| Crystal | Space group | System | measured | Functional | Result |
|---|---|---|---|---|---|
| La2FeAlO6 | P4/mmm | - | - | MACE-MPA-0 (machine-learned potential) | lowest zone-center optical phonon frequency (negative if imaginary) 47.77 cm⁻¹ |
| ZnPtF6 | R-3 | - | - | PBE | lowest zone-center optical phonon frequency (negative if imaginary) 122.4 cm⁻¹; relative permittivity εr (electronic contribution, averaged over directions) 3.214; n_avg (long-wavelength limit, mean over directions) 1.793 |
| anatase TiO2 | - | under uniaxial strain of +2% in the [110] direction | - | PET-OMat-S+D3(BJ) (machine-learned potential) | lowest zone-center optical phonon frequency (negative if imaginary) 96.80 cm⁻¹ |
| BAl3Sb2As2 | Amm2 | - | - | PBEsol | lowest zone-center optical phonon frequency (negative if imaginary) 39.93 cm⁻¹ |
| BaPbTi2S6 | P4/mmm | - | - | PET-OMat-S (machine-learned potential) | lowest zone-center optical phonon frequency (negative if imaginary) -160.1 cm⁻¹ |
| MoAg | P2_1/m | - | - | PET-OMat-S (machine-learned potential) | lowest zone-center optical phonon frequency (negative if imaginary) 93.94 cm⁻¹ |
| AlPO4 | I-4 | (001)-plane biaxial strain: -2.25%, cell clamped out of plane | - | MACE-MPA-0 (machine-learned potential) | lowest zone-center optical phonon frequency (negative if imaginary) 124.5 cm⁻¹ |
| ordered Ge0.125Si0.875 | P-4m2 | (001)-plane biaxial strain: -3%, cell clamped out of plane | - | GFN1-xTB (tight binding) | lowest zone-center optical phonon frequency (negative if imaginary) 77.47 cm⁻¹ |
| PbHfO3 | P4mm | - | - | optB88-vdW | lowest zone-center optical phonon frequency (negative if imaginary) -48.16 cm⁻¹ |
| ordered SnS0.5Se0.5 | R-3m | fixed Pb2SSe cell | - | PBEsol | lowest zone-center optical phonon frequency (negative if imaginary) -65.28 cm⁻¹ |
| wurtzite InP | - | -1% equibiaxial strain in (0001) | - | PBE+D3(BJ) | lowest zone-center optical phonon frequency (negative if imaginary) 46.76 cm⁻¹ |
| Sr2HfSnO6 | C2/m | at a pressure of 4 GPa | - | PBEsol | lowest zone-center optical phonon frequency (negative if imaginary) 77.24 cm⁻¹; relative permittivity εr (electronic contribution, averaged over directions) 4.245; n_avg (long-wavelength limit, mean over directions) 2.060 |
| rhombohedral Sb | - | - | - | PBEsol | lowest zone-center optical phonon frequency (negative if imaginary) 92.65 cm⁻¹ |
| YBiGaN3 | P3m1 | - | - | PET-OMAD-S (machine-learned potential) | lowest zone-center optical phonon frequency (negative if imaginary) 44.24 cm⁻¹ |
| Mg3Sb2 | P-3m1 | on the lattice of Mg3Bi2 | - | PBEsol | lowest zone-center optical phonon frequency (negative if imaginary) 66.57 cm⁻¹ |
| hexagonal-diamond Ge | - | - | - | PBEsol | lowest zone-center optical phonon frequency (negative if imaginary) 49.39 cm⁻¹ |
| AgAuS | Cmcm | - | - | SevenNet-0 (machine-learned potential) | lowest zone-center optical phonon frequency (negative if imaginary) 19.53 cm⁻¹ |
| NbWS4 | - | nanosheet, isotropic in-plane strain of +1.5% | - | PET-OMat-S (machine-learned potential) | lowest zone-center optical phonon frequency (negative if imaginary) 125.9 cm⁻¹ |
| SrCd2F6 | P-3m1 | - | - | SevenNet-l3i5 (machine-learned potential) | lowest zone-center optical phonon frequency (negative if imaginary) 66.32 cm⁻¹ |
| fluorite-type NiSi2 | - | at a pressure of 12 GPa | - | PBE | lowest zone-center optical phonon frequency (negative if imaginary) 341.6 cm⁻¹ |
| InBNSb | P3m1 | +2.4% biaxial strain in the (0001) plane | - | PBEsol | lowest zone-center optical phonon frequency (negative if imaginary) 59.39 cm⁻¹ |
| ordered Sc0.5In0.5N | R-3m | at a pressure of 6 GPa | - | PBEsol | lowest zone-center optical phonon frequency (negative if imaginary) 145.6 cm⁻¹ |
| CoNi2Sn6 | I4/mmm | - | - | PBE | lowest zone-center optical phonon frequency (negative if imaginary) 57.73 cm⁻¹ |
| LaCo3Si2 | P6/mmm | - | - | WC | lowest zone-center optical phonon frequency (negative if imaginary) 68.86 cm⁻¹ |
| CsBa2PI2 | P-6m2 | +1.12% [0001]/[11-20] shear strain | - | MACE-MPA-0 (machine-learned potential) | lowest zone-center optical phonon frequency (negative if imaginary) 21.04 cm⁻¹ |
| Cd3ZnS3Se | R3m | - | - | PET-OMAD-S (machine-learned potential) | lowest zone-center optical phonon frequency (negative if imaginary) 48.80 cm⁻¹ |
| In3NPAs | P3m1 | - | - | SevenNet-l3i5 (machine-learned potential) | lowest zone-center optical phonon frequency (negative if imaginary) 30.21 cm⁻¹ |
| NbP | I4_1md | - | - | PBEsol | lowest zone-center optical phonon frequency (negative if imaginary) 188.6 cm⁻¹ |
| PtCuAl3 | P3m1 | - | - | PET-OMAD-S (machine-learned potential) | lowest zone-center optical phonon frequency (negative if imaginary) 109.2 cm⁻¹ |
| Ba2H3NO6 | P-62m | under uniaxial strain of +2% in the [0001] direction | unstrained Ba2H3NO6 (P-62m): size of the birefringence 0.08 (at 589.6 nm, retardation in a polarizing microscope) | PBEsol | lowest zone-center optical phonon frequency (negative if imaginary) -44.54 cm⁻¹; relative permittivity εr (electronic contribution, averaged over directions) 2.970; n_avg (long-wavelength limit, mean over directions) 1.724; birefringence Δn (ne − no) -0.047 |
| Mg2TlZn | F-43m | - | - | PET-MAD-S 1.6 (machine-learned potential) | lowest zone-center optical phonon frequency (negative if imaginary) 70.79 cm⁻¹ |
| Ta2S5 | Cmmm | - | - | PBE | lowest zone-center optical phonon frequency (negative if imaginary) -136.3 cm⁻¹ |